With GGA-PBEsol, we obtain for Ga4YbMg (P-6m2) a bulk modulus B of 65 GPa.
With Stillinger-Weber (force field), we obtain for ordered Hg0.5Zn0.5S (Cm) a bulk modulus B of 76 GPa.
Calculations on Ti5SbP2 (I4/mcm) with PET-MAD-S 1.6 (machine-learned potential) yield a bulk modulus B of 120 GPa.
Calculations on Sr4Ba5 (I4/mmm) with PET-MAD-S 1.6 (machine-learned potential) yield a bulk modulus B of 9 GPa.
Calculations on Nb3GaN (Cmcm) with r²SCAN yield a bulk modulus B of 220 GPa.
Calculations on ordered In0.2Al0.8As0.6Sb0.4 (Cm) with GGA-PBEsol yield a bulk modulus B of 61 GPa.
With PET-OMat-S (machine-learned potential), we obtain for V2FePt3 (Cmmm) (remark: not the ground state) a bulk modulus B of 137 GPa.
With Stillinger-Weber (force field), we obtain for ordered Zn0.2Cd0.4Hg0.4Se0.4Te0.6 (Cm) a bulk modulus B of 49 GPa.
With PET-OMat-S (machine-learned potential), we obtain for AgCo2Ir (R-3m) a bulk modulus B of 171 GPa.
Calculations on Ni5Pt2Co2 (C2/m) with PET-OMat-S (machine-learned potential) yield a bulk modulus B of 185 GPa.
Calculations on VRuAg2 (P4/nmm) with PET-OMAD-S (machine-learned potential) yield a bulk modulus B of 144 GPa.
Calculations on Nb2TiZr2N5 (I4mm) with SevenNet-0 (machine-learned potential) yield a bulk modulus B of 297 GPa.
With EAM (force field), we obtain for AuTa4 (Fmmm) (remark: doubtful: it relaxed to a cell whose proportions differ from the given one's by over 8%) a bulk modulus B of 168 GPa.
Calculations on Y3Sc3C2 (C2) with r²SCAN yield a bulk modulus B of 63 GPa.
Calculations on Hf5Ru4Ni (P4/mmm) with GGA-PBEsol yield a bulk modulus B of 200 GPa.
With GGA-PBEsol, we obtain for Ru4Y5Ca (P4/mmm) a bulk modulus B of 73 GPa.
Calculations on RuNbC (P4/nmm) with PET-OMat-S (machine-learned potential) yield a bulk modulus B of 274 GPa.
Calculations on Mg2Sr3As4 (C2/m) with PET-OMat-S (machine-learned potential) yield a bulk modulus B of 41 GPa.
With r²SCAN, we obtain for Bi3Te2Se2 (C2/m) a bulk modulus B of 28 GPa.
Calculations on AuPd8Fe2 (C2/m) with EAM (force field) yield a bulk modulus B of 189 GPa.
With HSE06, we obtain for Al4P2BiAs (I-4) a bulk modulus B of 73 GPa.
As measured, ZrS2 (P-3m1) has a bulk modulus of 32.7 GPa (powder, synchrotron XRD without pressure medium). Calculations on 1T-zirconium disulfide (P-3m1) with rVV10 yield a bulk modulus B of 39 GPa.
With r²SCAN, we obtain for CsBrF (I4/mmm) a bulk modulus B of 20 GPa.
With MACE-MPA-0+D3(BJ) (machine-learned potential), we obtain for ordered Mg0.5Cd0.5Te0.25S0.75 (Cm) a bulk modulus B of 50 GPa.